{"compound": "tetragonal ScZr2Te2", "space_group": "I4/mmm, #139", "method": "r2SCAN+rVV10", "energy of formation [eV per atom]": -0.81}
{"compound": "monoclinic Nb2VTe4", "space_group": "C2/m, #12", "method": "r2SCAN", "largest atomic moment [μB]": 2.31, "magnetisation [T]": 0.00, "size of the spin polarisation at Fermi level [%]": 0.00, "lead of parallel spins over the best other order [meV per magnetic atom]": -12}
{"compound": "orthorhombic MgTiN2", "space_group": "Pnma, #62", "method": "DD-r2SCANH", "excess of the least direct gap over the band gap by DD-r2SCANH [eV]": 0.00}
{"compound": "tetragonal RaAl4", "space_group": "I4/mmm, #139", "method": "r2SCAN, from the Fermi surface", "mean plasma frequency [eV]": 3.56}
{"compound": "Y2HfO5", "space_group": "Pnma", "method": "r2SCAN", "density [g/cm³]": 6.61, "energy above competing phases [meV/atom]": 33, "cohesive energy [eV/atom]": 7.44}
{"compound": "rhombohedral NaNbO3", "space_group": "R3c, #161", "system": "element: O", "method": "r2SCAN", "mean screening shift of O 1s [eV]": 1.29}
{"compound": "AgInHfS4", "space_group": "P2/m", "method": "r2SCAN+rVV10", "volume [Å³ per atom]": 22.2}
{"compound": "low-temperature 4H-SrMnO3", "method": "r2SCAN+U", "calculated least direct gap [eV]": 2.39, "measured": "SrMnO3 (4H hexagonal perovskite, P63/mmc): band gap 2.5 eV (film, UV-Vis transmission)"}
{"compound": "cubic ScRu2", "space_group": "Fd-3m, #227", "method": "r2SCAN", "energy of formation [eV per atom]": -0.36}
{"compound": "monoclinic Y5Ge4Se14", "space_group": "C2/m, #12", "method": "r2SCAN+rVV10", "bulk modulus [GPa]": 27}
{"compound": "monoclinic Zn4Al2SbAsSe4", "space_group": "C2, #5", "method": "G0W0 with spin-orbit coupling", "calculated band gap [eV]": 1.98}
{"compound": "monoclinic Tb6Zr6N11", "space_group": "C2/m, #12", "method": "r2SCAN", "bulk modulus [GPa]": 192}